Simulation summary

La3Po4 (No. 141)
functional: r²SCAN
formation energy per atom: -1.46 eV/atom

Dy2Sc3S6 (No. 15)
functional: r²SCAN
formation energy per atom: -2.28 eV/atom

wurtzite ZnO (No. 186)
functional: GGA-PBEsol
cell volume per atom: 11.8 Å³ per atom
expt.: volume = 11.90 Å³/atom (293 K, diffraction)

AlNbO3 (P-6m2), temperature: 300, grain: 20
functional: Boltzmann equation in r²SCAN
Tr(κ_L)/3 at 300 K from DFT (r2SCAN) and the Boltzmann transport equation: 45.12 W m⁻¹ K⁻¹
r2SCAN lattice thermal conductivity at 300 K for a grain size of 20 nm: 12.4 W m⁻¹ K⁻¹